First-principles data

* tetragonal strontium hydride fluoride (space group P42/mmc): optB86b-vdW mean atomic volume 16.3 Å³ per atom
* Be4P2Te (space group P3m1): DFT-HSE06 mean atomic volume 15.6 Å³ per atom
* monoclinic Ba3W2O9 (space group Cm): DFT-r2SCAN magnetic moment 0.00 μ_B/atom
* monoclinic Ce2V2C3 (space group C2/m): DFT-r2SCAN mean atomic volume 14.3 Å³ per atom
* tetragonal ZrNi4P2 (space group P42/mnm): r2SCAN+rVV10, from the Fermi surface average Drude plasma frequency 3.35 eV
* SnCl2F2 (space group P2/c): rev-vdW-DF2 heat of formation -1.77 eV atom⁻¹
* ZrOF2·3H2O (space group Cmcm): r2SCAN+rVV10 min. optical phonon freq. 68 cm⁻¹, wavenumber of the highest vibrational mode at the Brillouin zone center with TO–LO splitting 3724 cm⁻¹
* triclinic silver(I) tungstate (space group P1): DFT-HSE06 computed direct band gap 3.04 eV; vs lab value: Ag2WO4 (Fd-3m): band gap 3.21 eV (powder, diffuse reflectance)
* trigonal HfAs2Se2 (space group P-3m1): DFT-HSE06 computed electronic band gap 0.00 eV
* rhombohedral AgSc(CO3)2 (space group R-3): r2SCAN+D4 mean atomic volume 11.3 Å³ per atom
* SiC (space group R-3m): r2SCAN+rVV10 mean atomic volume 18.1 Å³ per atom; vs lab value: SiC (24-layer polytype, R3m): volume 10.37 Å³/atom (diffraction)
* rhombohedral strontium subnitride (space group R-3m): DFT-r2SCAN mean atomic volume 29.8 Å³ per atom
* GaPBr (space group P-3m1): r2SCAN+rVV10 magnetic moment 0.00 μ_B/atom
* CsBrClF (space group Cm): HSE06, on the structure from r2SCAN high-frequency dielectric constant (HSE06) 2.73
* rhombohedral HgSiO3 (space group R-3): DD-r2SCANH with spin-orbit coupling computed electronic band gap 2.17 eV
* tetragonal thorium nitride chloride (space group P4/nmm): DFT-r2SCAN electronic dielectric constant 5.45, wavenumber of the lowest optical phonon at the Γ point 93 cm⁻¹, wavenumber of the highest vibrational mode at the Brillouin zone center with TO–LO splitting 632 cm⁻¹, frequency of the softest polar mode 93 cm⁻¹, birefringence Δn at zero frequency 1.80
* cubic barium bismuthate (space group Pm-3m): r2SCAN+rVV10 magnetic moment 0.00 μ_B/atom
* trigonal GaAlB (space group P-3m1): anisotropic Eliashberg theory in PBEsol anisotropic Eliashberg T_c 4.3 K
* La3Sb5O12 (space group I-43m): DFT-r2SCAN mass density 5.77 g cm⁻³, ΔE vs. competing phases -44 meV/atom, atomisation energy per atom 5.30 eV atom⁻¹
* monoclinic CaSnP2Se6 (space group Pc): DFT-r2SCAN mean atomic volume 26.1 Å³ per atom
* rhombohedral Ta2CSe2 (space group R-3m): r2SCAN, from the Fermi surface average Drude plasma frequency 2.01 eV
* hexagonal LiSnN (space group P63mc): DFT-r2SCAN electronic dielectric constant 8.55
* hexagonal SrNi2Be3Al6 (space group P6/mmm): DFT-PBE mass density 3.53 g cm⁻³, ΔE vs. competing phases 53 meV/atom, atomisation energy per atom 3.88 eV atom⁻¹, electronic DOS g(E_F) 0.27 per eV per atom
* tetragonal K2TiWN4 (space group I-4): DFT-HSE06 magnetic moment 0.00 μ_B/atom